First-principles data

SiGe3O8 (space group Immm), +3% biaxial strain in the (001) plane / PBE / calculated bandgap energy 1.51 eV
monoclinic ordered MoSe₁.₂₅Te₀.₇₅ (space group Pm) / HSEsol / calculated bandgap energy 1.17 eV
rhombohedral ZnGeN₂ (zinc germanium dinitride) (space group R3m), +0.8% biaxial strain in the (0001) plane / PBEsol0 / calculated bandgap energy 1.07 eV; vs lab value: unstrained ZnGeN2 (Pna21): band gap = 3.3 eV (approximate value)
monoclinic ordered W₀.₈₇₅Mo₀.₁₂₅ (space group C2/m), +2.4% biaxial strain in the (001) plane, other dimensions held / AM05 / calculated bandgap energy 0.00 eV
PbTiO3 (space group Amm2) / HSE06 / calculated bandgap energy 3.32 eV
trigonal Ge₂SeSn₄Te₅ (space group P3m1) / LAK / calculated bandgap energy 0.41 eV
orthorhombic ordered Mo₀.₂₅W₀.₇₅S₂ (space group Imm2), -1.6% biaxial strain in the (001) plane / PBE+D3(BJ) / calculated bandgap energy 0.76 eV; vs lab value: Mo0.25W0.75S2 (alloy, P63/mmc): optical gap = 1.9 eV (1 layer, reflectance contrast at room temperature)
orthorhombic Ge₅Sn (space group Imm2), +2.4% biaxial strain in the (100) plane, other dimensions held / PBEsol / calculated bandgap energy 0.00 eV